{"compound": "K₂SnGeH₆", "space_group": "Pmc2₁, #26", "method": "r2SCAN+rVV10", "magnetic moment per atom [μB/atom]": 0.00}
{"compound": "tetragonal BiCoO₃", "space_group": "P4mm, #99", "method": "r2SCAN+U", "magnetic moment per atom [μB/atom]": 0.00}
{"compound": "CsNaHfF₆", "space_group": "P6₃mc, #186", "method": "r2SCAN+rVV10", "static dielectric constant κ": 5.3}
{"compound": "Na₂TmTl₅", "space_group": "P4/mmm, #123", "method": "PET-OMat, quasi-harmonic to first order (on a structure that the potential relaxed and DFT didn't)", "orientationally averaged coefficient of linear thermal expansion α at 300 K from a machine-learned interatomic potential [×10⁻⁶ K⁻¹]": 30.4, "MLIP-predicted mode-averaged Gruneisen parameter at T = 300 K": 1.82, "linear thermal expansion coefficient along the a axis at 300 K from a machine-learning potential [×10⁻⁶ K⁻¹]": 4.5, "linear thermal expansion coefficient along the b axis at 300 K from a machine-learned potential [×10⁻⁶ K⁻¹]": 4.5, "thermal expansion coefficient along the c axis at 300 K from a machine-learned potential [×10⁻⁶ K⁻¹]": 82.1}
{"compound": "BiHgSn₂F₄", "space_group": "P-1, #2", "method": "DFT (r2SCAN)", "theoretical bandgap [eV]": 1.02}
{"compound": "BeBr₂", "space_group": "Ibam, #72", "method": "r2SCAN+rVV10", "magnetic moment per atom [μB/atom]": 0.00}
{"compound": "Cs2CaTa2O7", "space_group": "R-3m", "method": "hybrid DFT (HSE06)", "E_f [eV per atom]": -2.69}
{"compound": "Li₆Nd₈Ti₁₆O₄₇", "space_group": "Pm, #6", "method": "DFT (r2SCAN)", "E_f [eV per atom]": -3.33}
{"compound": "GaPSe₃", "space_group": "R-3, #148", "method": "HSE06+D3", "E_f [eV per atom]": -0.34}
{"compound": "SrSiN₂", "space_group": "I-42d, #122", "method": "hybrid DFT (HSE06)", "theoretical minimum vertical gap between the valence and conduction bands [eV]": 4.77, "measured": "SrSiN2 (P21/c): band gap 4.2 eV (powder, diffuse reflectance)"}
{"compound": "Ca2HgAs2", "space_group": "Cmc21", "method": "hybrid DFT (HSE06)", "theoretical minimum vertical gap between the valence and conduction bands [eV]": 0.88, "theoretical density [g/cm^3]": 5.61, "ΔE vs. competing phases [meV atom⁻¹]": -8}
{"compound": "TiRh₃H", "space_group": "Pm-3m, #221", "method": "DFT-PBEsol", "ω_log [meV]": 22.3, "electron–phonon coupling constant times mean square phonon energy [meV²]": 210}
{"compound": "AgSb₂Se₃Cl", "space_group": "P2₁/m, #11", "method": "r2SCAN+rVV10", "theoretical density [g/cm^3]": 5.81, "ΔE vs. competing phases [meV atom⁻¹]": 29, "cohesion energy [eV per atom]": 2.98}
{"compound": "Ti₅Si₃N", "space_group": "P6₃/mcm, #193", "method": "PBEsol, at 300 K with vibrations", "V(300 K) from PBEsol including phonons [Å3/atom]": 13.46}
{"compound": "TaNb₄Te₄", "space_group": "P-1, #2", "method": "DFT (r2SCAN)", "theoretical density [g/cm^3]": 8.55, "ΔE vs. competing phases [meV atom⁻¹]": 37, "cohesion energy [eV per atom]": 5.17, "N(EF) [per eV per atom]": 0.38}
{"compound": "MgThN₂", "space_group": "R-3m, #166", "method": "DFT (r2SCAN)", "theoretical density [g/cm^3]": 7.98, "ΔE vs. competing phases [meV atom⁻¹]": 137, "cohesion energy [eV per atom]": 5.63}